Computed values

CaYMgIn (space group F-43m)
functional: DFT (r2SCAN)
Ca 3d projected DOS at the Fermi level (states/eV per Ca atom): 0.50
Y 4d projected DOS at the Fermi level (states/eV per Y atom): 0.83
In 5s projected DOS at the Fermi level (states/eV per In atom): 0.019
In 5p projected DOS at the Fermi level (states/eV per In atom): 0.098

Ni(NH3)2C2O4 (space group C2/c)
functional: r2SCAN+U+rVV10
EFG Vzz (Ni): 2.79 ×10²¹ V/m²
η of the EFG at Ni: 0.18
modulus of the nickel nuclear quadrupole coupling e²Qq/h: 10.9 MHz
highest Ni NQR frequency: 5.49 MHz
EFG Vzz (C): 3.64 ×10²¹ V/m²
η of the EFG at C: 0.27

Y2TiPt4Si3 (space group P-4m2)
functional: DFT (r2SCAN)
bandgap calculated with spin–orbit coupling (SOC): 0.00 eV

YPt4Ga6 (space group P-6m2)
functional: DFT (r2SCAN)
width of the hyperbolic region: 0.00 eV
average interband dielectric loss factor ε″ over the 800–2500 nm band: 47

GaOF (space group Pmmn)
functional: r2SCAN+rVV10
electron effective mass me* along the b direction: 0.35 m_e
electron effective mass along [100]: 0.36 m_e
conduction-band effective mass along c: 0.46 m_e

FeNi12Al3 (space group P4/mmm)
functional: DFT (r2SCAN)
⟨V_Bader⟩(Fe): 10.0 Å³
⟨V_Bader⟩(Ni): 12.5 Å³
⟨V_Bader⟩(Al): 5.0 Å³

La6PdCl11 (space group C2/m)
functional: r2SCAN+rVV10
theoretical band gap Eg: 0.15 eV

CaCuP2O7 (space group P-1)
functional: DFT (r2SCAN)
energy above the ground-state hull: 24 meV/atom
E_coh per atom: 5.36 eV/atom
calculated density: 3.59 g cm⁻³

Ca3Ni2In7 (space group Cmmm)
functional: DFT (r2SCAN)
heat of formation: -0.41 eV/atom

VPt12Sn3 (space group P4/mmm)
functional: DFT (r2SCAN)
magnitude of ms(V) with SOC: 1.48 μ_B
total spin mag. moment incl. SO coupling: 1.30 μB per formula unit

BaIr2Zn3 (space group Cmcm)
functional: DFT (r2SCAN)
NN Ir–Zn separation: 2.54 Å
NN Ba–Zn separation: 3.17 Å

Ba5O(PO4)3 (space group P63/m)
functional: DFT (r2SCAN)
EFG Vzz (P): 0.44 ×10²¹ V/m²
η of the EFG at P: 0.29

Mg2SnNb2O8 (space group C2/c)
functional: DFT (r2SCAN)
r2SCAN Eg w/o SOC: 2.63 eV

Ti2Co7 (space group Fmmm)
functional: DFT (r2SCAN)
bulk resistivity times mean free path along the axis where the product is largest: 23.2 ×10⁻¹⁶ Ω m²
current spin polarization: 37 %

Ca3C3Br2 (space group Cmcm)
functional: DFT (r2SCAN)
electron effective mass mn* (density of states): 0.74 m_e
NC (300 K): 1.6e+19 cm⁻³
energy separation to the next conduction band: 0.56 eV
mh*: 1.9 m_e
valence band DOS mass: 2.6 m_e
hole effective density of states (Nv) at 300 K: 1e+20 cm⁻³

Mg3Pd4Ga (space group I4/mmm)
functional: DFT (r2SCAN)
modulus of the gallium nuclear quadrupole coupling e²Qq/h: 1.16 MHz
highest Ga NQR frequency: 0.581 MHz

Tl2AgNpBr8 (space group P2/m)
functional: hybrid DFT (HSE06)
theoretical band gap Eg: 0.00 eV

Y3RhAg2 (space group P-3m1)
functional: DFT (r2SCAN)
Y 4d projected DOS at the Fermi level (states/eV per Y atom): 0.85
Rh 4d projected DOS at the Fermi level (states/eV per Rh atom): 0.33
Ag 4d projected DOS at the Fermi level (states/eV per Ag atom): 0.081

SnS (space group P4/m)
functional: r2SCAN+rVV10 shifted to the HSE06 gap
n∞: 2.91
ion-clamped dielectric constant: 8.46
RI at 589 nm: 3.49
Δn(λ → ∞): 0.173
birefringence value (Δn) at λ = 589 nm: 0.461
direct absorption edge (α = 1 μm⁻¹): 1.85 eV
expt.: SnS (Pnma): electronic permittivity 19 (single crystal, along b, 300 K, oscillator fit to polarised far-infrared reflectivity); SnS (orthorhombic): refractive index 3.6 (single crystal, infrared, extrapolated to zero wavelength, excluding lattice and free-carrier parts, infrared reflection)

Y2MgZn4Ga3 (space group P-4m2)
functional: DFT (r2SCAN)
EFG Vzz (Y): 4.66 ×10²¹ V/m²
η of the EFG at Y: 0.67
EFG Vzz (Mg): -0.90 ×10²¹ V/m²
η of the EFG at Mg: 0.00
modulus of the magnesium nuclear quadrupole coupling e²Qq/h: 4.35 MHz
highest Mg NQR frequency: 1.30 MHz

BaRuIrGe2 (space group I-4m2)
functional: DFT (r2SCAN)
unscreened intraband plasma energy: 3.50 eV
smallest principal Drude plasma energy ħω_p: 2.96 eV
lowest volume plasmon energy Ep: 12.53 eV
solar-weighted absorptance of an optically thick sample: 54 %
visible light transmittance of a 10 nm film: 32 %
width of the hyperbolic region: 0.04 eV

CaPu(BO3)2 (space group R-3)
functional: r2SCAN+U
heat of formation: -3.15 eV/atom

FeRh5Zn4 (space group P4/mmm)
functional: r2SCAN + SOC
spin-only magnetisation: 0.41 T

Ti5Rh4Ga (space group P4/mmm)
functional: DFT (r2SCAN)
plasma frequency: 4.48 eV
Fermi velocity vF (rms): 3.33 ×10⁵ m/s
ρλ: 8.70 ×10⁻¹⁶ Ω m²
ħω_p,min: 2.88 eV
maximum Drude plasma frequency: 5.09 eV
ρλ product along the best axis: 6.84 ×10⁻¹⁶ Ω m²